DFT results

compound  space group  system  lab value  functional  remark  result
Zr2Pt3Si4  P21/c  neutral Si-on-Pt antisite (7-fold site), 36-atom cell  -  GGA-PBEsol  -  electronic DOS in a window of about ±0.4 eV centered on the Fermi energy 0.348 states/eV per atom
orthorhombic LaGaO3  No. 62  Ca replacing La, 1 in every 8 substituted  -  WC  doubtful: the moment doesn't fit the electron count, so bands are partly filled on this k-mesh  total spin moment per cell 0.762 μB; highest spin moment of any atom 0.043 μB
Y6ScAlN8  No. 10  -  -  HSE  -  calculated largest E_g near the Fermi energy 1.136 eV; calculated HOMO-LUMO gap 1.136 eV
Ag3SbF12  No. 2  neutral vacancy on the F sublattice (site 4 of 6), simulation box of 32 atoms  -  r²SCAN  -  highest spin moment of any atom 0.561 μB
TiPdZn2  F-43m  -  -  LDA  -  electronic DOS in a window of about ±0.4 eV centered on the Fermi energy 0.496 states/eV per atom
Cu4ZnHgGe2Se6Te2  No. 38  -  -  HSE  -  calculated band gap E_g 0.3 eV
La3Au4Sn2  C2/m  (010) surface, 4.7 Å film  -  r²SCAN  -  surface energy σ 1.0 J/m²
Li3TaO4  C2/m  -  Li3TaO4 (alloy, Fm-3m): band gap = 4.65 eV  MS-B86bl  -  calculated band gap E_g 2.8 eV
Ag4CuIn3  P3m1  -  -  GGA-PBEsol  -  calculated band gap E_g 0.0 eV
body-centered cubic Sr(1 1 1) surface  -  5.4-Å-thick slab  bulk Sr (fcc, Fm-3m): band gap = 0 eV (a metal, no gap)  GGA-PBEsol  -  calculated band gap E_g 0.0 eV
ZrSSe  No. 10  -  -  r²SCAN+D3(BJ)  -  hole effective mass m_h* harmonically averaged over directions 0.644 m₀
CaCu2Al2(1 0 0) surface  No. 139  6.2-Å-thick slab  -  SevenNet-0 (machine-learned potential)  -  surface energy σ 0.9 J/m²